Benchmark for CsHIF7 (P-1)

Volume
- calculated, r²SCAN: 16.59 Å³/atom
- calculated, GGA-PBE: 18.59 Å³/atom
- calculated, PET-MAD-S 1.6 (machine-learned potential): 16.41 Å³/atom
- calculated, GGA-PBEsol: 17.09 Å³/atom
- calculated, HSE: 18.13 Å³/atom
- experiment: 16.32 Å³/atom (120 K, diffraction)